Calculated properties

Experiment gives ZnSe (P63mc) a volume of 22.39 Å³/atom (diffraction).
Q: What does LDA give for wurtzite zinc selenide?
A: The volume is 22.2 Å^3/atom.

Q: What does PBEsol give for CdZn$_2$O$_3$ [P6$_3$mc, hexagonal]?
A: The lattice parameter a is 3.325 Å and the c-axis lattice parameter is 16.55 Å.

Q: What does MACE-MPA-0 (machine-learned potential) give for KLi$_4$TaO$_5$ [P$\bar{1}$, triclinic]?
A: The formation energy per atom is -2.40 eV per atom.

Task: estimate the PBEsol result for a sheet of Hf3SSe2Te3.
Answer: E$_{vac}$ − E$_F$ 4.76 eV

Task: estimate the PBEsol result for a (100)-oriented titanium orthosilicate surface [Cmmm, orthorhombic] (9.4 Å thick).
Answer: calculated lowest direct bandgap 0.594 eV

Task: estimate the PBE result for TiVO$_3$ [R3c, rhombohedral].
Answer: net magnetization 0.32 Bohr magnetons per atom

Task: estimate the PBE result for the O$_{\mathrm{N}}$ defect (next to 1 C) in Y$_2$CN$_3$Br [Cmmm, orthorhombic] (dopant: O, 8.33%).
Answer: M$_{tot}$ per cell 1 μB and largest local spin magnetic moment μ$_{spin}$ 0.033 μB

Q: What does r2SCAN give for the neutral v$_{\mathrm{Si}}$ defect (site 6 of 7) in VW$_4$Ge$_3$Si$_7$ [Cm, monoclinic] (30-atom simulation cell, with respect to the elemental phases) (remark: doubtful: it includes the strain energy of another functional's geometry)?
A: The E$_f$ is 2.61 eV.

Task: estimate the HSE06 result for a nanosheet of TiGaCl$_6$ [R3, rhombohedral] (2-layer stack).
Answer: net magnetization 0.12 Bohr magnetons per atom

Task: estimate the PBE result for SnGeSi$_2$O$_8$ [Cmmm, orthorhombic].
Answer: calculated widest band gap in the vicinity of the Fermi level 2.198 eV and calculated HOMO-LUMO energy gap ΔE$_{HL}$ 2.198 eV

Q: What does PBE give for a (100)-oriented SnSiO$_4$ surface [Pmn2$_1$, orthorhombic] (8.9 Å thick) (remark: doubtful: it includes the strain energy of another functional's geometry)?
A: The surface energy γ is 1.20 J/m^2.

Q: What does PBE give for a (110)-oriented MnFeNi$_2$ surface [P4/mmm, tetragonal] (5.6 Å thick)?
A: The net magnetization is 2.02 Bohr magnetons per atom.